Simulation summary

## KCuH₃ [I4/mmm], in the KAuH₃ lattice
DFT (r2SCAN) results
elastic tensor component C44: 12.20 GPa
Poisson's ratio from the Hill-averaged bulk and shear moduli: 0.042
polycrystalline P-wave velocity: 2.850 km s⁻¹
transverse elastic wave velocity in the polycrystal: 1.971 km s⁻¹
Debye temperature derived from elastic moduli: 262.7 K

## alpha-N [Pa3̄], initial structure: P213
rev-vdW-DF2 results
remark: doubtful: two programs disagree under rev-vdW-DF2
cell volume per atom: 21 Å3/atom

## Zr₄V₄SiGe₃ [Pm]
hybrid DFT (HSE06) results
formation energy: -0.8 eV per atom

## C₆H₁₀BrNO₂ [P1̄]
vdW-DF2 results
remark: doubtful: it includes the strain energy of another functional's geometry
formation energy: -0.4 eV per atom

## MgNi₅Al₂ [I4/mmm]
DFT (r2SCAN) results
cell volume per atom: 12 Å3/atom

## TiPtSn [P63/mmc]
DFT (LDA) results
cell volume per atom: 17 Å3/atom
experimental value: TiPtSn (F-43m): volume = 19.48 Å³/atom (diffraction)

## ordered Ge₀.₅Sn₀.₅C [P3m1]
DFT (r2SCAN) results
formation energy: 0.8 eV per atom

## LiYTi₂O₆ [R3], +0.5% strain applied along the [112̄0] axis
DFT (r2SCAN) results
E_strained − E_unstrained: 0.146 meV/atom
uniaxial stress σ (positive in tension): 0.954 GPa

## CsCu2Br3 [Cmcm]
DFT-PBEsol results
cell volume per atom: 29 Å3/atom
experimental value: volume = 29.52 Å³/atom (diffraction)

## KCrS₂O₈ [P3̄]
MACE-MPA-0 (machine-learned potential) results
remark: without LO-TO splitting
highest Γ-point phonon frequency: 1171 cm⁻¹

## AuTaNbSb₃ [I2₁2₁2₁]
hybrid DFT (HSE06) results
calculated electronic band gap: 0.0 eV

## ordered Mn₈Sn₀.₅Ge₀.₅ [C2/m], +3.6% strain applied along the [010] axis
DFT (r2SCAN) results
cell volume per atom: 11 Å3/atom

## V2CrB6 [P6/mmm]
DFT-PBEsol results
magnetic moment: 0.1 Bohr magnetons per atom

## NiPtTe₁₀ [C2/m], -1% isotropic strain within the (001) plane
SevenNet-l3i5 (machine-learned potential) results
cell volume per atom: 29 Å3/atom

## Sc2InAuSe4 [P2/m]
SG4 results
formation energy: -0.9 eV per atom

## Zr₂Sn [P6₃/mmc]
DFT-PBEsol results
formation energy: -0.6 eV per atom

## ordered Sc₀.₆Al₀.₄N [I4̄m2]
DFT-PBEsol results
formation energy: -1.6 eV per atom

## MgAgZn2S4 [Ama2]
hybrid DFT (HSE06) results
mean density of states in a window of roughly ±0.4 eV centred on EF: 0.316 states/eV per atom

## C4H12Sb10S8 [P-1], at 2 GPa
r2SCAN+rVV10 results
cell volume per atom: 18 Å3/atom

## ordered Sr₀.₂₅Ca₀.₇₅Mg [P4/mmm]
mBEEF results
formation energy: 0.0 eV per atom

## NaRhS2 [P-3m1]
PET-OMat-S (machine-learned potential) results
remark: without LO-TO splitting
highest Γ-point phonon frequency: 317 cm⁻¹

## Cr6Al2O [P-3m1]
DFT (r2SCAN) results
formation energy: 0.0 eV per atom

## Ti₄W₅ [P3̄m1], -2% isotropic strain within the (101̄0) plane
DFT-PBEsol results
cell volume per atom: 15 Å3/atom

## BaWO4 [Cmcm]
DFT (LDA) results
remark: doubtful: it includes the strain energy of another functional's geometry
relative energy E_rel (reference: I41/a structure): 51.94 meV/atom

## In₇N₃Sb₂As₂ [P1], external pressure of 1 GPa
DFT (r2SCAN) results
cell length a: 6.946 Å
b lattice parameter: 6.959 Å
lattice parameter c: 6.984 Å
mass per unit volume: 6.385 g cm⁻³
mean distance to the closest neighbouring atom: 2.364 Å
shortest In–neighbor distance in the first coordination shell: 2.198 Å

## TlMgSbBr₆ [P312]
PET-OMAD-S (machine-learned potential) results
min. optical phonon freq. at Γ (imag. as negative): 18.87 cm⁻¹

## In3Bi3Te5Se [Cm]
r2SCAN+SOC results
remark: doubtful: it includes the strain energy of another functional's geometry
formation energy: -0.2 eV per atom

## CH₇F₅N₆O₂S [P1̄], external pressure of 2 GPa
DFT (LDA) results
remark: doubtful
hole conductivity effective mass (directional harmonic mean): 8.332 m₀

## Hf₄CoNi₃Ge₄ [I4̄2m], +1% isotropic strain within the (001) plane
PET-OMat-S (machine-learned potential) results
cell volume per atom: 16 Å3/atom

## Ruddlesden-Popper Ba2ZrO4 [I4/mmm], +3% uniaxial strain along [001], other dimensions held
WC results
median photon energy hν for optical transitions: 7.766 eV

## PdPtGe [P6₃mc], -1.2% isotropic strain within the (0001) plane
DFT (r2SCAN) results
cell length a: 4.042 Å
lattice parameter c: 6.766 Å
mass per unit volume: 12.98 g cm⁻³
mean distance to the closest neighbouring atom: 2.492 Å
shortest Pt–neighbor distance in the first coordination shell: 2.475 Å
longest Pt–neighbour distance in the first coordination sphere: 2.943 Å

## C18H14O2S2 [P-1], at 2 GPa
PET-MAD-S 1.6+D3(BJ) (machine-learned potential) results
min. optical phonon freq. at Γ (imag. as negative): 62.68 cm⁻¹